Within PBE, a 2D slab of S2Zr (at the lattice parameters of SnS2) is found to have an ionization potential of 6.49 eV.

Within GW (G0W0 from PBE), CMg3Te in #221 (+1.2% isotropic strain within the (001) plane) is found to have a calculated band gap of 1.10 eV.

Within PBE, C3Ge2Si3Sn2 in #160 is found to have a lattice constant a of 3.627 Å, a lattice constant c of 45.20 Å, a density of 4.865 g/cm³ and a mean distance to the nearest neighbour of 2.107 Å.

Ga2TeSe in P-6m2 (at 1 GPa) was studied in PET-MAD-S 1.6+D3(BJ) (machine-learned potential), where its volume equals 26.3 Å³ per atom.

A 2D slab of ordered In0.75Ga0.25Se (biaxial strain ε∥ = +4%) was studied in PBEsol, where its energy relative to the unstrained cell equals 22.31 meV/atom and its mean in-plane stress, positive in tension equals 2.498 N/m.

BLaRh3 in #221 (+1.5% [001] uniaxial strain) was studied in PBEsol, where its lowest optical phonon at the zone centre (negative if imaginary) equals 81.48 cm⁻¹.

Within revPBE, a 2D slab of BrOSb is found to have a mean in-plane Young's modulus of the sheet of 50.82 N/m.

wurtzite GaN (+2.4% isotropic strain within the (10-10) plane) was studied in HSE06@PBE, where its calculated smallest direct gap equals 2.476 eV. As measured, unstrained GaN (wurtzite, P63mc) has a band gap of 3.39 eV (298 K).

β-Hg2MoO4 (+1.6% [001] uniaxial strain) was studied in r2SCAN+D3(BJ), where its longest distance from Hg to its first shell of neighbours equals 2.213 Å and its mean transverse strain equals -0.613 %.

Within r2SCAN, HfSnS4 in C2/c (remark: doubtful) is found to have a mean electron effective mass of 1.29 electron masses.

Co3F14Sr4 in #189 was studied in PBE+U, where its formation energy equals -3.38 eV per atom.

Within SevenNet-l3i5 (machine-learned potential), CoFeNi6 in #123 is found to have a volume of 10.9 Å³ per atom.

Within PBE, rock-salt HfN in Fm-3m is found to have a density of states within about 0.2 eV of the Fermi level of 0.293 states/eV per atom and a mean Fermi velocity of 11.22 10⁵ m/s.

CoCuHf4 in #12 (uniaxial [010] strain of +1.5%, laterally clamped) was studied in MACE-MPA-0 (machine-learned potential), where its energy relative to the unstrained cell equals 2.557 meV/atom and its uniaxial stress, positive in tension equals 2.972 GPa.

Within PBE, Sc6InSnC2 in Fm-3m is found to have a density of states within about 0.2 eV of the Fermi level of 0.357 states/eV per atom.

TiOS in Cmmm was studied in PBE, where its formation energy equals -2.01 eV per atom.

ordered HfS0.5Se1.5 in #156 was studied in optB88-vdW, where its mean electron effective mass equals 0.47 electron masses.

antifluorite SiSr2 was studied in PBE, where its bulk modulus equals 29 GPa.

ordered In0.4Al0.6Sb in #160 was studied in r2SCAN+D3(BJ) (remark: doubtful), where its mean electron effective mass equals 0.09 electron masses.

Within r2SCAN+D3(BJ)-ATM, wurtzite ZnO in P63mc (+1.6% uniaxial strain along [1-100]) is found to have an energy relative to the unstrained cell of 1.108 meV/atom and a uniaxial stress, positive in tension of 1.920 GPa.

CuNi in #65 was studied in rSCAN (remark: doubtful: it includes the strain energy of another functional's geometry), where its energy relative to the CuPt type structure equals 49.69 meV/atom.

Within PBE, alpha-BaO8P2Sn (-3% [010] uniaxial strain) is found to have a volume of 14.7 Å³ per atom. In experiments on unstrained BaO8P2Sn (C2/m), the volume is 14.13 Å³/atom (293 K, diffraction).

Pb7S6Se in #12 (-1% [001] uniaxial strain) was studied in r2SCAN, where its lattice constant a equals 18.54 Å, its lattice constant b equals 4.260 Å, its lattice constant c equals 10.29 Å, its density equals 7.574 g/cm³, its mean distance to the nearest neighbour equals 2.982 Å and its shortest distance from Pb to its first shell of neighbours equals 2.972 Å.

Within MACE-MPA-0 (machine-learned potential), NaBiRu2O6 in R3 is found to have an elastic Debye temperature of 349.9 K.

GaGeIn in #194 (at the lattice parameters of InAlGe) was studied in r2SCAN+D3(BJ) (remark: doubtful: it relaxed to a cell whose proportions differ from the given one's by over 8%), where its density of states within about 0.2 eV of the Fermi level equals 0.327 states/eV per atom.

cubic perovskite O3SrZr was studied in rigid-ion Morse (force field), where its shear modulus (Hill average) equals 100.9 GPa, its Young's modulus (Hill average) equals 255.5 GPa, its energy relative to the Pnma structure equals 20.89 meV/atom, its Poisson's ratio (Hill average) equals 0.266, its longitudinal speed of sound in a polycrystal equals 7.771 km/s and its transverse speed of sound in a polycrystal equals 4.390 km/s. When O3SrZr (Pnma) is measured, the Poisson's ratio is 0.25. When O3SrZr (perovskite, Pnma) is measured, the Young's modulus is 170 GPa.

PtCu3 in Pmmm was studied in PET-OMat-S (machine-learned potential), where its volume equals 12.9 Å³ per atom.

AsBrV in #156 (+2% [1-100] uniaxial strain) was studied in PBE+D3(BJ), where its volume equals 19.6 Å³ per atom.

Al2GaSb3 in #156 (-2.4% [0001] uniaxial strain) was studied in PBE, where its volume equals 29.7 Å³ per atom.

ordered MgSn0.5Ge0.5O3 in #146 (+1% isotropic strain within the (11-20) plane) was studied in PBE+D3(BJ), where its mean electron effective mass equals 0.31 electron masses.

ErNbO4 in I-4m2 (+4.5% biaxial strain in the (001) plane) was studied in SevenNet-0 (machine-learned potential), where its energy relative to the unstrained cell equals 41.01 meV/atom and its mean in-plane stress, positive in tension equals 9.565 GPa.

Within PBE, Fe8Hf3Nb in #156 (+0.8% [0001] uniaxial strain) is found to have a mean transverse strain of -0.209 %.